According to DFT-PBEsol, the (001) rock-salt HfN surface (slab thickness = 18.2 Å) has a density of states within about 0.2 eV of the Fermi energy of 0.304 states/eV per atom.

According to DFT-PBEsol, Cd5S2Se2Te (Imm2) has a lowest optical-branch frequency at the BZ center (negative for an imaginary mode) of 33.42 1/cm.

At the SevenNet-0 (machine-learned potential) level, the (112̄0) trigonal In₃NAsSb surface (#156) (slab thickness = 6.3 Å) shows an E_surf of 0.21 J/m^2.

At the DFT-PBEsol level, a neutral Ni-on-Co antisite in tetragonal hafnium cobalt nickel silicide (HfCoNiSi₂) (#119) (25-atom supercell, elemental reference states) shows a formation energy E_f of -0.08 eV.

According to DFT-PBEsol, the neutral O vacancy (1-fold site) in orthorhombic magnesium vanadium oxide (MgV₂O₆) (#38) (calculated in a cell of 36 atoms) (remark: doubtful) has a maximum atom-resolved spin moment of 0.800 Bohr magnetons.

According to DFT (LDA), a 2D sheet of Al₃BN₄ (remark: doubtful: the cell and its end members may not have kept one structure) has an enthalpy of mixing from the two-dimensional end members BN and AlN of the same structure type of 188.3 meV/atom.

According to SevenNet-0 (machine-learned potential), MgZn2O3 (Cmc21) has a V/N of 12.4 A^3/atom.

At the DFT (LDA) level, N incorporated on the O sublattice (6-fold site) in trigonal scandium oxide (Sc₂O₃) (#164) (16.7% N substitution) (remark: doubtful: the moment doesn't fit the electron count, so bands are partly filled on this k-mesh) shows a total spin moment per cell of 0.766 Bohr magnetons and a maximum atom-resolved spin moment of 0.381 Bohr magnetons.

At the DFT-HSE06 level, Na incorporated on the Mg sublattice (12-fold site) in monoclinic magnesium aluminum nitride (Mg₃Al₂N₄) (#15) (8.33% Na substitution) shows a calculated largest Eg near the Fermi energy of 3.501 eV, a calculated gap between the highest occupied and lowest unoccupied levels of 0.000 eV and a maximum atom-resolved spin moment of 0.100 Bohr magnetons.

According to PBE+D3(BJ), a 2D sheet of monoclinic CuTe₂Cl (#14) (1 ML) has an ionization energy of 5.00 eV.

According to DFT-PBEsol, tetragonal Cs₂InAlBr₄Cl₂ (#139) (remark: doubtful) has a directional harmonic mean hole mass ⟨1/mh*⟩⁻¹ of 0.693 m_0.

According to DFT-PBEsol, cubic intermetallic Nb₃W₅ (#229) has a calculated band-gap energy of 0.00 eV.

According to DFT-PBEsol, MoSi2-type Hf₂Cu (#139) (-0.8% biaxial strain in the (001) plane) has a unit-cell edge length a of 3.109 Å and a lattice parameter c of 11.12 Å. As measured, unstrained Hf2Cu (MoSi2 type, I4/mmm) has a = 3.17, c = 11.133 Å.

According to revPBE, the (110) B1 PbSe surface (slab thickness = 8.6 Å) has an ionization energy of 4.35 eV.

At the DFT-PBE level, Hf incorporated on the Sc sublattice (site 2 of 2) in monoclinic yttrium scandium aluminum nitride (YSc₂AlN₄) (#10) (substitution level 1/8) shows an average distance from the dopant site to its 6 nearest neighbors of 2.261 Å.

According to DFT-PBE, the (110) L10 NiFe surface (slab thickness = 8.7 Å) has a magnetization M of 1.68 Bohr magnetons per atom.

At the WC level, trigonal WSiC₂ (#156) shows a density of states within about 0.4 eV of the Fermi energy of 0.294 states/eV per atom.

At the DFT (LDA) level, the (001) facet of tetragonal scandium gallium nitride (Sc₂GaN₃) (#139) (slab thickness = 13.2 Å) shows a calculated band-gap energy of 0.17 eV.

According to DFT-PBE, trigonal SnSi₂Ge (#156) (remark: doubtful) has a density of states within about 0.4 eV of the Fermi energy of 0.073 states/eV per atom.

According to PW91, orthorhombic strontium calcium zinc nitride (Sr₃CaZn₂N₄) (#38) has a calculated band-gap energy of 0.87 eV.

According to DFT-PBEsol, orthorhombic HfW₂GeO₈ (#71) has a heat of formation of -2.19 eV atom⁻¹.

According to DFT-PBEsol, Sb incorporated on the Si sublattice (site 2 of 2) in monoclinic TiSiO₄ (#3) (substitution level 1/6) has a total spin moment per cell of 1 Bohr magnetons and a maximum atom-resolved spin moment of 0.214 Bohr magnetons.

According to DFT-PBE, Te incorporated on the S sublattice in pyrite-type CuS₂ (12.5% Te substitution) has a unit-cell edge length a of 5.954 Å, an average distance from the dopant atom to the nearest neighboring atom of 2.402 Å and a change in cell volume per atom of 6.968 %.

According to PET-MAD-S 1.6+D3(BJ) (machine-learned potential), a 2D sheet of trigonal bismuth iodide (BiI₃) (#162) (2-layer-thick film) has a cleavage energy Ecl of 0.19 J/m^2.

At the revPBE level, the (0001) double hexagonal close-packed La surface (slab thickness = 6.1 Å) shows a density of states within about 0.2 eV of the Fermi energy of 1.673 states/eV per atom.

According to rSCAN, a sheet of MoSeTe (P-3m1) (1 layer) (remark: doubtful) has an EA of 3.57 eV.

According to r²SCAN+D3(BJ), α-LaC₂ has a density of states within about 0.2 eV of the Fermi energy of 0.314 states/eV per atom and a Fermi-surface average of vF of 7.744 10⁵ m/s.

At the DFT-r2SCAN level, the (110) surface of α-CsCl (Pm-3m) (11.2 Å film) shows an ionization energy of 5.67 eV. Experiment gives CsCl (Pm-3m) an ionisation energy of 7.71 eV (photoelectric threshold).

According to DFT-PBE, Cd incorporated on the In sublattice (site 1 of 2) in triclinic indium gallium aluminum phosphide (In₃Ga₂AlP₆) (#1) (substitution level 1/9) (remark: doubtful: it includes the strain energy of another functional's geometry) has a substitutional energy of 1.03 eV.

According to DFT-PBEsol, a 2D sheet of tin hydride (Sn₃H) (Cl substitution at the outermost H sites) (remark: doubtful) has a workfunction of 6.27 eV.

At the DFT-r2SCAN level, Eu incorporated on the In sublattice in tetragonal indium gallium nitride (InGaN₂) (#115) (25% Eu-doped, at a (001) biaxial strain of -0.5% (ordered structure's axes)) shows a calculated largest Eg near the Fermi energy of 0.302 eV and a calculated gap between the highest occupied and lowest unoccupied levels of 0.000 eV. Experiment gives In0.5Ga0.5N (alloy, wurtzite, P63mc) a band gap of 1.75 eV (film, 295 K, optical absorption).

At the DFT-r2SCAN level, the (110) tetragonal intermetallic Ag₂Cu₂Al surface (#107) (slab thickness = 8.4 Å) shows a density of states within about 0.2 eV of the Fermi energy of 0.362 states/eV per atom.